DFT results

With PBE0, we obtain for Cd2HgZnS4 [Cm, #8] a theoretical minimum direct band gap of 2.053 eV.
Calculations on a 2D slab of InSbS3 with LDA (VWN) yield a theoretical minimum direct band gap of 1.756 eV.
Calculations on Ba2BiTaO6 [Pmm2, #25] with DFT (LDA) yield a theoretical minimum direct band gap of 2.272 eV. When Ba2BiTaO6 (R-3) is measured, the band gap is 3.2 eV (film, 40 nm, optical absorption).
With revPBE, we obtain for K2SeBr6 [Fm-3m, #225] (ε_biax = +0.5% in the (001) plane) a theoretical minimum direct band gap of 1.911 eV.
With revTPSS, we obtain for Ge3Si3N8 [P-6, #174] (biaxially strained by +3% in the (0001) plane, cell otherwise fixed) a theoretical minimum direct band gap of 2.529 eV.
Calculations on GaBCO [P3m1, #156] (at 10 GPa) with DFT-r2SCAN yield a theoretical minimum direct band gap of 0.300 eV.
With HSE06@PBE, we obtain for Ge3N4 [I-43d, #220] a theoretical minimum direct band gap of 3.389 eV.
With DFT-r2SCAN, we obtain for SrO2 [I4/mmm, #139] a theoretical minimum direct band gap of 3.495 eV.
With DFT-PBE, we obtain for HfTi2SiO8 [Pm, #6] (uniaxial strain ∥ [010]: -1.5%) a theoretical minimum direct band gap of 1.765 eV.
With HSE06@PBE, we obtain for NbF5 [I4/m, #87] (in the unit cell of BiF5) a theoretical minimum direct band gap of 7.162 eV.
With DFT-PBEsol, we obtain for stishovite (SiO2) [P42/mnm] (remark: doubtful) a theoretical minimum direct band gap of 5.166 eV. In experiments on it, the optical gap is 8.75 eV (single crystal, 290 K, optical absorption threshold).
With HSE06@PBE, we obtain for rutile ZnF2 [P42/mnm] (+3% uniaxial strain along [001], other dimensions held) a theoretical minimum direct band gap of 5.880 eV. When unstrained ZnF2 (P42/mnm) is measured, the band gap is 7.0 eV.
Calculations on HfZrO4 [P-4m2, #115] (ε_biax = -2.25% in the (001) plane) with HSE06@PBE yield a theoretical minimum direct band gap of 6.466 eV.
Calculations on Na6BiSbO8 [P2, #3] (ε_biax = -4.5% in the (100) plane) with HSE06@PBE yield a theoretical minimum direct band gap of 3.015 eV.
With HSE06@PBE, we obtain for rock-salt RbCl (at 3 GPa) a theoretical minimum direct band gap of 6.665 eV. As measured, RbCl (Fm-3m) at ambient pressure has a band gap of 8.3 eV.
With DFT-PBEsol, we obtain for MgTe [P63mc, #186] (at 4.5 GPa) a theoretical minimum direct band gap of 2.700 eV. Experiment gives MgTe (F-43m) at ambient pressure a band gap of 3.5 eV (quoted in the Experimental column of Table 1).